Computed values

formula & space group & case & functional & result & measured \\
\hline
LiAuAs & F-43m & - & r²SCAN, for the best-conducting or the mean polarisation & lowest plasmon excitation energy (polarization-averaged or polarized along the best-conducting direction) 14.48 eV & - \\
ScGa$_{3}$O$_{6}$ & R3, #146 & - & DFT (r2SCAN) & ΔH$_{f}$ -2.48 eV per atom & - \\
CuBO$_{2}$ & I$\bar{4}$2d, #122 & - & a calculation of effective masses (r²SCAN on HSE06's structure, without spin-orbit coupling) & averaged hole mass from the r2SCAN meta-GGA 9.52 mₑ; m*$_{DOS}$,e 0.54 mₑ; smallest principal value of the conduction-band effective mass tensor 0.51 mₑ; effective electron mass m$_{n}$* in the direction of largest mass 0.64 mₑ; vertical energy gap from the conduction band edge to the next band up 3.36 eV; DOS effective mass m$_{d}$* for holes 22.93 mₑ & - \\
Mg$_{2}$Pd$_{5}$Pb & P4/mmm, #123 & - & DFT (r2SCAN) & ΔH$_{f}$ -0.51 eV per atom & - \\
Si$_{2}$H$_{2}$Te & P2$_{1}$/m, #11 & - & hybrid DFT (HSE06) & calculated minimum vertical gap between the valence and conduction bands 2.12 eV & - \\
LiInI & C2/m & - & DFT (r2SCAN) & ΔH$_{f}$ -0.81 eV per atom & - \\
Cu$_{6}$P$_{2}$S & I4/mmm, #139 & - & DFT-PBEsol & direction-averaged CLTE (PBEsol, full QHA, T = 300 K) 21.4 ppm/°C; degree of compensation of positive thermal expansion by NTE modes at T = 300 K, calculated with PBEsol 0.0 % & - \\
Li3Ba & P-3m1 & - & DFT (r2SCAN) & average volume per atom 33.8 Å³ per atom & - \\
AuSbTe & P3m1, #156 & - & isotropic Eliashberg theory in PBEsol & isotropic Eliashberg T$_{c}$ 1.8 K & - \\
TlYSe$_{2}$ & P6$_{3}$/mmc, #194 & - & r²SCAN+rVV10 & average volume per atom 28.5 Å³ per atom & - \\
Ba4PtHg3 & P4/mmm & - & r²SCAN+rVV10 & magnetic moment 0.00 Bohr magnetons per atom & - \\
PbFCl-type LaSeF & - & - & DFT (r2SCAN) & magnetic moment 0.00 Bohr magnetons per atom & - \\
PdH & P6$_{3}$/mmc, #194 & - & DFT (r2SCAN) & magnetic moment 0.00 Bohr magnetons per atom & - \\
Sn$_{4}$Br$_{7}$Cl & Pm, #6 & - & r²SCAN+rVV10 & mass per unit volume 4.93 g cm⁻³; formation energy with respect to competing phases 9 meV per atom; crystal binding energy relative to isolated atoms 3.00 eV per atom & - \\
Th$_{5}$Bi$_{3}$Sb & P6$_{3}$/mcm, #193 & - & PBEsol, Reuss's bound at 300 K & Reuss lower bound on the bulk modulus at T = 300 K from GGA-PBEsol 80.4 GPa & - \\
VSi$_{2}$ & Fddd, #70 & - & DFT (r2SCAN) & average volume per atom 12.5 Å³ per atom & VSi2 (P6422): volume 12.82 Å³/atom (diffraction) \\
PbP$_{2}$O$_{6}$ & P2$_{1}$/c, #14 & - & DFT (r2SCAN) & mass per unit volume 4.74 g cm⁻³; formation energy with respect to competing phases -20 meV per atom; crystal binding energy relative to isolated atoms 5.15 eV per atom & PbP2O6 (amorphous): density 5 g/cm³ (melt-quenched glass) \\
SiHCl & Pnma, #62 & - & r²SCAN+rVV10 & ΔH$_{f}$ -0.55 eV per atom & - \\
BaZnF$_{4}$ & Cmc2$_{1}$, #36 & - & hybrid DFT (HSE06) & calculated band-gap energy 7.14 eV & - \\
CaSiF6 & R-3 & - & r²SCAN+rVV10 & average volume per atom 12.5 Å³ per atom & - \\
B2 RhAl & - & - & DFT (r2SCAN) & ΔH$_{f}$ -1.17 eV per atom & formation enthalpy -212.7 kJ/mol, or -1.102 eV/atom (powder, direct synthesis calorimetry) \\
Mo2TcC & R-3m & - & DFT (r2SCAN) & ΔH$_{f}$ 0.06 eV per atom & - \\
Ba$_{2}$CaWO$_{6}$ & I4/m, #87 & - & r²SCAN+rVV10 & average volume per atom 14.7 Å³ per atom & volume 14.76 Å³/atom (diffraction) \\
Li$_{4}$ThGe$_{2}$ & R$\bar{3}$m, #166 & - & r²SCAN+rVV10 & ΔH$_{f}$ -0.54 eV per atom & - \\
Cs$_{2}$NaAlP$_{2}$ & Ibam, #72 & - & hybrid DFT (HSE06) & calculated minimum vertical gap between the valence and conduction bands 2.51 eV & - \\
HfSe$_{2}$S & P2$_{1}$/m, #11 & - & r²SCAN+D4, harmonic & r2SCAN wavenumber of the lowest Γ-point optical phonon (negative when imaginary) -10 cm⁻¹; largest vibrational wavenumber at the Brillouin-zone centre (r2SCAN, LO shift omitted) 332 cm⁻¹; lowest r2SCAN phonon frequency at zone-boundary points q = G/2 (negative if imaginary) -10 cm⁻¹; max. imag. phonon freq. (r2SCAN, listed as negative, 0 if none) -10 cm⁻¹; highest lattice vibrational frequency from the r2SCAN meta-GGA 343 cm⁻¹ & - \\
BaCu8As4 & I4/m & - & DFT (r2SCAN) & magnetic moment 0.00 Bohr magnetons per atom & - \\
TaNb & Pm$\bar{3}$m, #221 & pair: Nb Ta & PET-MAD, in a cluster expansion on structures that the potential relaxed and DFT didn't & disordering temperature T$_{dis}$ (MLIP-CE) 69 K; temperature of complete disorder from a cluster expansion fitted to a machine-learned potential 77 K; antisite fraction at 1000 K from an MLIP-based cluster expansion 50 %; chemical ordering energy from a cluster expansion fitted to a machine-learning potential 4 meV per atom & - \\
CaMnO$_{3}$ & R$\bar{3}$c, #167 & - & DFT (r2SCAN) & average volume per atom 10.2 Å³ per atom & - \\
SnGeO$_{3}$ & R$\bar{3}$, #148 & - & hybrid DFT (HSE06) & calculated minimum vertical gap between the valence and conduction bands 4.04 eV & - \\
Zn(IO$_{3}$)(NO$_{3}$) & P3, #143 & wavelength: 800 & crystal optics for second-harmonic generation (r²SCAN+rVV10's bands, shifted to HSE06's gap) & walk-off angle ρ for the best phase-matched direction at 800 nm 7.8 °; birefringence Δn at 800 nm 0.209; minimum phase-matchable second-harmonic wavelength λ$_{SH}$ 287 nm & - \\
CrVO4-type InPO$_{4}$ & Cmcm, #63 & - & r²SCAN with independent particles and G0W0's gap, at long wavelengths & zero-frequency birefringence at the independent-particle level 0.044; n(0) (IPA) 1.66 & refractive index 1.608 (orthorhombic, least principal value) \\